OFR2 run on hexagonal RuCo3 (space group P-6m2, #187) finished: DOS within ~0.2 eV of E_F = 0.977 states/eV per atom, avg. Fermi velocity v_F = 3.366 10⁵ m/s, spin polarization near E_F = -22.50 %, highest spin magnetic moment among all atomic sites = 1.696 μ_B
rev-vdW-DF2 run on Cu2SnGeO6 (space group Pmm2), -0.5% biaxial strain in the (001) plane finished: DOS within ~0.2 eV of E_F = 0.471 states/eV per atom, strain-induced change in total energy = 0.487 meV/atom, mean in-plane stress (negative in compression) = -0.911 GPa
DFT-PBEsol run on monoclinic Ga3BN2Sb2 (space group Pm, #6) finished: DOS within ~0.2 eV of E_F = 0.222 states/eV per atom
DFT-PBEsol run on cubic magnesium silicide (remark: without LO-TO splitting) finished: maximum zone-center phonon frequency (no LO-TO splitting) = 282 cm-1 [observed: highest zone-centre phonon = 267 cm⁻¹ (at 300 K)]
DFT-PBEsol run on tetragonal TaNi2Al5 (space group I4/mmm, #139) finished: K_0 = 150 GPa
r²SCAN+D3(BJ)-ATM run on orthorhombic CaSO (space group Imm2, #44) (remark: without LO-TO splitting) finished: maximum zone-center phonon frequency (no LO-TO splitting) = 741 cm-1
BEEF-vdW run on CsHgN3O6 (space group R3) finished: calculated minimum vertical band gap = 1.698 eV
SCAN run on orthorhombic LaTlS2 (space group Imma, #74) (remark: doubtful: it includes the strain energy of another functional's geometry) finished: enthalpy of formation = -1.6 eV per atom
WC run on tetragonal Ge4SSe2Te (space group P4/mmm, #123) (remark: doubtful: it includes the strain energy of another functional's geometry) finished: enthalpy of formation = -0.2 eV per atom
DFT-PBEsol run on monoclinic MgRh6Pt (space group C2/m, #12), at a pressure of 5 GPa finished: atomic volume = 14 A^3/atom
DFT-HSE06 run on triclinic BaSrAg2O8 (space group P1, #1) finished: calculated energy gap = 2.1 eV
DFT-r2SCAN run on trigonal MgZnS2 (space group P3m1, #156) finished: atomic volume = 21 A^3/atom
DFT-PBEsol run on trigonal KAg3ZnC6N6 (space group P312, #149) (remark: doubtful: it relaxed to a cell whose proportions differ from the given one's by over 8%) finished: atomic volume = 18 A^3/atom
DFT-r2SCAN run on orthorhombic PbSnSeTe (space group Pmm2, #25), +2.4% isotropic strain within the (001) plane finished: lattice parameter a = 4.519 angstrom, unit cell dimension b = 6.475 angstrom, lattice parameter c = 8.847 angstrom, crystallographic density D_x = 6.832 g/cm^3, mean distance to the closest neighbouring atom = 3.037 angstrom, shortest Pb nearest-neighbour distance = 3.035 angstrom
MACE-MPA-0+D3(BJ) (machine-learned potential) run on tetragonal LiLa2AuO2Se2 (space group P-4m2, #115) finished: K_0 = 71 GPa
DFT-PBEsol run on orthorhombic CZTS (space group Ama2, #40) finished: atomic volume = 19 A^3/atom [observed: Cu2ZnSnS4 (I-4): volume = 20.02 Å³/atom (293 K, diffraction)]